Simulation summary

We ran DFT (r2SCAN) on TaPtGe (space group P2$_1$/m) and found that its volume is 16.2 Å³/atom.
When Pt$_5$Ni$_7$ (space group P2) is calculated with DFT (PBEsol), the volume is 12.5 Å³/atom.
When La$_2$Ta$_2$C$_3$ (space group C2/m) is calculated with DFT (r2SCAN), the volume is 17.6 Å³/atom.
We ran DFT (LDA) on Nb5Mn4Rh (space group P4/mmm) and found that its volume is 13.9 Å³/atom.
When TiVO$_4$ (space group I$\bar{4}$m2) is calculated with SevenNet-l3i5 (machine-learned potential), the volume is 11.6 Å³/atom.
As measured, FeS (P-62c) at ambient pressure has a volume of 15.08 Å³/atom (294 K, diffraction). When FeS (space group P$\bar{6}$m2) (at 3 GPa) is calculated with DFT (LDA) (remark: not the ground state), the volume is 11.9 Å³/atom.
When TiRuAl2 (space group F-43m) (+0.75% biaxial strain in the (111) plane) is calculated with MACE-MPA-0 (machine-learned potential), the volume is 14.9 Å³/atom.
Measurements on unstrained Zr5Te4 (I4/m) find a volume of 24.74 Å³/atom (293 K, diffraction). When Zr$_5$Te$_4$ (space group I4/m) (-0.8% biaxial strain in the (001) plane) is calculated with DFT (r2SCAN), the volume is 25.2 Å³/atom.